DFT results

NpPt3Rb2S6 (space group Fmmm, no. 69) / r2SCAN+rVV10 / volume per atom: 24.4 Å³ per atom
C6H9N3S (space group P-1) / r2SCAN+rVV10 / volume per atom: 9.3 Å³ per atom [measured: volume 9.90 Å³/atom (140 K, diffraction)]
HfNi6Al (space group P4/mmm) / DFT-r2SCAN / volume per atom: 11.8 Å³ per atom
Ga4CaSrO8 (space group Imm2, no. 44) / DFT-r2SCAN / volume per atom: 13.5 Å³ per atom
Ga4Ru2Sc3 (space group C2/m, no. 12) / DFT-r2SCAN / volume per atom: 16.9 Å³ per atom
Sn3PaLi2Se6 (space group C2/m, no. 12) / r2SCAN+rVV10 / volume per atom: 25.5 Å³ per atom
PuLi2Rb2Te4 (space group C2/m, no. 12) / r2SCAN+rVV10 / volume per atom: 33.2 Å³ per atom
Pt4PdMnAs (space group P4/mmm, no. 123) / DFT-r2SCAN / volume per atom: 15.7 Å³ per atom
PdTi2Si2 (space group P4/mbm, no. 127) / DFT-r2SCAN / volume per atom: 14.7 Å³ per atom
Zn2AgMgSc4 (space group R-3m, no. 166) / DFT-r2SCAN / volume per atom: 19.9 Å³ per atom
HfLa2Cs2Se6 (space group C2/m, no. 12) / r2SCAN+rVV10 / volume per atom: 35.6 Å³ per atom
Fe4La2Ra2O11 (space group Cmmm, no. 65) / r2SCAN+U / volume per atom: 13.3 Å³ per atom
Fe4MoHf (space group F-43m, no. 216) / DFT-r2SCAN / volume per atom: 13.8 Å³ per atom
AlNi14Fe (space group Amm2, no. 38) / DFT-r2SCAN / volume per atom: 10.7 Å³ per atom
AlY4SbS9 (space group Aea2, no. 41) / DFT-r2SCAN / volume per atom: 22.0 Å³ per atom
olshanskyite (Ca2[B3O3(OH)6](OH)·3H2O) / DFT-r2SCAN / volume per atom: 8.0 Å³ per atom [measured: volume 8.11 Å³/atom (diffraction)]